RPBE run on aluminium nitride [No. 216], (110) slab, 10.9 Å thin film finished: calculated lowest direct band-gap energy E_dir = 2.725 eV [measured: AlN (F-43m): smallest direct gap 5.93 eV (film, spectroscopic ellipsometry)]
PET-OMat-S (machine-learned potential) run on indium monophosphide, (110) slab, 12.6 Å thin film finished: surface energy = 0.58 J m-2 [measured: surface energy 0.86 J/m² (single crystal, (110) face, indentation bend fracture)]
PET-MAD-S 1.6 (machine-learned potential) run on yuanjiangite (AuSn), (10-10) slab, 11.5 Å thin film finished: surface energy = 0.70 J m-2
DFT-PBEsol run on Li₃Ga₂AlO₆ [No. 12] (remark: without LO-TO splitting) finished: highest optical phonon frequency at Γ = 603 cm^-1
revTPSS run on zinc monoselenide, film, in (110) orientation,, ≈8 Å thick, Se → O substitution at the outermost Se sites finished: calculated lowest direct band-gap energy E_dir = 0.681 eV
DFT (r2SCAN) run on Pt₂Cu₂Te₃S [No. 139] finished: formation energy per atom = -0.04 eV atom⁻¹
PBE+D3(BJ) run on alpha-tin(II) oxide [No. 129], 2D sheet, 3 ML finished: energy of cleavage = 0.58 J m-2
DFT-PBE run on rock-salt cerium monosulfide, (110) slab, 10.1 Å thin film finished: work function Φ = 2.43 eV [measured: CeS (phase not stated): work function 3.66 eV (1500 K, thermionic emission)]
optB88-vdW run on boron nitride [No. 42], 2D sheet, 4 ML finished: energy of cleavage = 0.56 J m-2
HSE06@PBE run on vacancy-ordered double perovskite cesium hexachlorotellurate(IV), (111) slab, 12.1 Å thin film finished: electron affinity χ = 3.06 eV
DFT-PBE run on CdSnSeTe [No. 160], neutral Sn_Se defect, 28 atoms per supercell, pure elements as reference finished: E_f = 1.30 eV
MACE-MPA-0 (machine-learned potential) run on LuScSi2O7 [C2], neutral O vacancy (site 1 of 4), 33-atom cell, from the pure elements finished: E_f = 6.40 eV
DFT-PBE run on elemental tantalum, film, in (110) orientation,, ≈9 Å thick, Ta → Mo substitution at the outermost Ta sites finished: average DOS within approximately ±0.2 eV of the Fermi level = 0.965 states/eV per atom
DFT-PBE run on Hf₃Se₄STe, 2D sheet finished: ionization potential = 5.35 eV
DFT-PBEsol run on AuCuSn2 [P3m1] finished: formation energy per atom = -0.15 eV atom⁻¹
DFT-PBEsol run on YScN2, (110) film, about 10 Å thick ({100} on the underlying cubic axes) finished: electron affinity χ = 3.15 eV
r²SCAN+rVV10 run on WMoSe₂S₂ [No. 156], neutral V_Se defect (site 3 of 4), 36 atoms per supercell, pure elements as reference finished: E_f = 2.83 eV
DFT-PBEsol run on monoclinic Cu2GeS3 [Cc], (010) surface, 16.7 Å film finished: electron affinity χ = 4.66 eV
DFT-PBEsol run on Ga₃PAsSb [No. 156], (11-20) slab, 4.1 Å thin film finished: electron affinity χ = 3.76 eV
DFT (LDA) run on Ca₆SnPbO₂ [No. 225] finished: mean atomic volume = 21.1 Å³ per atom
HSE06@PBE run on AlBNAs [No. 160] finished: calculated band gap = 0.96 eV
HSE06@PBE run on SnZnSSe [No. 160], 2D sheet, 1-layer (remark: doubtful) finished: ionization potential = 6.13 eV
DFT-PBEsol run on In2SeS [Pmn21], (100) surface, 6.0 Å film finished: surface energy = 0.59 J m-2
r²SCAN+D3(BJ) run on alpha-AgF2 [Pbca], sheet, 2 layers finished: energy of cleavage = 0.70 J m-2
DFT-PBE run on Pb2SeTe [R-3m], (11-20) surface, 8.8 Å film (remark: doubtful: it includes the strain energy of another functional's geometry) finished: surface energy = 0.24 J m-2
PBE+D3 run on Cd₂SeTe [No. 156], (11-20) slab, 9.1 Å thin film finished: calculated lowest direct band-gap energy E_dir = 1.460 eV
PBE+D3(BJ) run on 3R-WS2 [R3m], sheet, 2 layers finished: mean nearest-neighbour distance = 2.409 angstrom, thickness between the outermost atoms = 9.220 angstrom, average interlayer spacing = 6.068 angstrom
DFT-PBEsol run on Sn₂Ge₆S₃Se₅, 2D sheet finished: average electron effective mass = 0.24 mₑ
r²SCAN+rVV10 run on Co2Ni2Cu [R-3m], (10-11) surface, 4.2 Å film finished: work function Φ = 4.60 eV
PET-MAD-S 1.6 (machine-learned potential) run on Mg₂Cd₂ZnHg₃Te₈ [No. 8] finished: mean atomic volume = 34.0 Å³ per atom
hybrid DFT (HSE06) run on Cu4MnCdSn2S8 [Amm2] finished: largest single-site spin moment (m_max) = 4.290 Bohr magnetons
hybrid DFT (HSE06) run on NiAs-type chromium(II) telluride [No. 194], (11-20) slab, 10.1 Å thin film (remark: doubtful: this k-mesh is coarse for a metal) finished: work function Φ = 4.23 eV